r²SCAN+U gives orthorhombic CoF6Fr2Rb (space group Immm, orthorhombic) a volume of 20 Å^3/atom.
r2SCAN gives monoclinic CrIr2Rh3 (space group P2_1/m, monoclinic) a volume of 14 Å^3/atom.
r²SCAN+rVV10 gives orthorhombic Bi2K8Po (space group Immm, orthorhombic) a volume of 41 Å^3/atom.
r2SCAN gives Ni12Ga3Sn (space group P4/mmm) a volume of 11 Å^3/atom.
r²SCAN+U+rVV10 predicts that trigonal Cl6KNaW (space group P-31c, trigonal) has a volume of 28 Å^3/atom.
r2SCAN gives trigonal InSr2Zn6 (space group P-3m1, trigonal) a volume of 21 Å^3/atom.
r2SCAN predicts that tetragonal AuRu2Zr3 (space group P4/mmm, tetragonal) has a volume of 18 Å^3/atom.
r2SCAN gives monoclinic AgO7Si2Zr (space group C2, monoclinic) a volume of 12 Å^3/atom.
r2SCAN predicts that rhombohedral ErIK2O6 (space group R-3m, rhombohedral) has a volume of 15 Å^3/atom.
r2SCAN predicts that LaCeSi3 (space group Cmcm) has a volume of 23 Å^3/atom.
r2SCAN gives tetragonal Ca2IrZn7 (space group P-4m2, tetragonal) a volume of 18 Å^3/atom.
r2SCAN gives HfNiCuIn (space group F-43m) a volume of 16 Å^3/atom.
r2SCAN predicts that rhombohedral CInV2 (space group R-3m, rhombohedral) has a volume of 13 Å^3/atom.
r2SCAN predicts that monoclinic AsZn (space group Cm, monoclinic) has a volume of 21 Å^3/atom. In experiments on AsZn (Pbca), the volume is 19.46 Å³/atom (100 K, diffraction).
r²SCAN+rVV10 predicts that C21H16OS (space group P-1) has a volume of 10 Å^3/atom.
r²SCAN+rVV10 predicts that monoclinic K2NpS6Y2 (space group C2/m, monoclinic) has a volume of 28 Å^3/atom.
r²SCAN+rVV10 gives Sr4Bi2Sb (space group I-42d) a volume of 36 Å^3/atom.
r2SCAN predicts that orthorhombic BGaIr2Y (space group Cmcm, orthorhombic) has a volume of 16 Å^3/atom.
r²SCAN+U+rVV10 predicts that monoclinic Fr2I4Mn (space group P2_1/m, monoclinic) has a volume of 48 Å^3/atom.
r2SCAN gives CaLaAgZn (space group F-43m) a volume of 26 Å^3/atom.
r²SCAN+rVV10 gives tetragonal CdGeRb2Te4 (space group I-42m, tetragonal) a volume of 35 Å^3/atom.
r2SCAN predicts that hexagonal AgMg15 (space group P-6m2, hexagonal) has a volume of 22 Å^3/atom.
r²SCAN+rVV10 gives Er5C2Br9 (space group P21/c) a volume of 27 Å^3/atom. As measured, Er5C2Br9 (P21/c) has a volume of 27.84 Å³/atom (diffraction).
r2SCAN gives orthorhombic Mn2TaV (space group Pmma, orthorhombic) a volume of 14 Å^3/atom.
r²SCAN+U gives monoclinic Cu2F8TlZr (space group C2/m, monoclinic) a volume of 16 Å^3/atom.
r2SCAN gives hexagonal Ga3IrTi2 (space group P6_3/mmc, hexagonal) a volume of 15 Å^3/atom.
r2SCAN predicts that antiperovskite Fe3RhN (space group Pm-3m) has a volume of 11 Å^3/atom.
r2SCAN predicts that tetragonal CuPd6Rh (space group P4/mmm, tetragonal) has a volume of 14 Å^3/atom.
r2SCAN gives TlAg2F6 (space group P21/c) a volume of 16 Å^3/atom.
r2SCAN predicts that AgPd4O8 (space group C2/m) has a volume of 14 Å^3/atom.
r2SCAN predicts that MgPd4Ag (space group Cmmm) has a volume of 15 Å^3/atom.
r2SCAN gives monoclinic As4NiPd3Ti2Zr (space group Pm, monoclinic) a volume of 17 Å^3/atom.